With MACE-MPA-0 (machine-learned potential), we obtain for Cd2HgZn2S5 [R3m] (remark: without LO-TO splitting) a highest zone-center phonon frequency of 304 cm-1.

With SevenNet-0 (machine-learned potential), we obtain for Au5In [P-62m] (remark: doubtful: it relaxed to a cell whose proportions differ from the given one's by over 8%; without LO-TO splitting) a highest zone-center phonon frequency of 108 cm-1.

Calculations on FeNi2S4 [C2/m] (cell parameters taken from FeNi2Se4) with r2SCAN (remark: without LO-TO splitting) yield a highest zone-center phonon frequency of 282 cm-1.

Calculations on Al7As5Sb2 [I-4m2] with GFN1-xTB (tight binding) (remark: without LO-TO splitting) yield a highest zone-center phonon frequency of 390 cm-1.

Calculations on CaLaAg4 [Imm2] with r2SCAN (remark: without LO-TO splitting) yield a highest zone-center phonon frequency of 169 cm-1.

With PBEsol, we obtain for ordered Sc0.375In0.375Al0.25N [P2/m] (-3% [010] uniaxial strain, lateral dimensions fixed) (remark: without LO-TO splitting) a highest zone-center phonon frequency of 682 cm-1.

With HSE06, we obtain for BaYAgS2Se [Cmcm] (remark: without LO-TO splitting) a highest zone-center phonon frequency of 275 cm-1.

With rVV10, we obtain for Zr3SSe5 [P3m1] (at 4 GPa) (remark: without LO-TO splitting) a highest zone-center phonon frequency of 311 cm-1.

With HSE06+D3, we obtain for bromine (Br) [R-3m] (remark: without LO-TO splitting) a highest zone-center phonon frequency of 326 cm-1. Experiment gives Br (Cmce) a highest zone-centre phonon of 301 cm⁻¹ (Raman spectroscopy).

With PBEsol, we obtain for LaCu2InO4 [P-3m1] (remark: without LO-TO splitting) a highest zone-center phonon frequency of 703 cm-1.

Calculations on InTlBi2 [I-42d] with PET-MAD-S 1.6 (machine-learned potential) (remark: without LO-TO splitting) yield a highest zone-center phonon frequency of 142 cm-1.

Calculations on In4P3Bi [Amm2] (cell parameters taken from In4As3Bi) with SOGGA (remark: without LO-TO splitting) yield a highest zone-center phonon frequency of 275 cm-1.

Calculations on Zn2Cu [P4/nmm] (-3.6% biaxial (001) strain at constant perpendicular cell length) with r2SCAN (remark: without LO-TO splitting) yield a highest zone-center phonon frequency of 253 cm-1.

Calculations on Zr2VRh [P4/mmm] with PBEsol (remark: without LO-TO splitting) yield a highest zone-center phonon frequency of 242 cm-1.

Calculations on ZrTa2W3 [P2/m] with PBEsol (remark: without LO-TO splitting) yield a highest zone-center phonon frequency of 208 cm-1.

Calculations on KLiAgVTe4 [I-4] (cell parameters taken from KNaLiVTe4) with PET-MAD-S 1.6+D3(BJ) (machine-learned potential) (remark: without LO-TO splitting) yield a highest zone-center phonon frequency of 301 cm-1.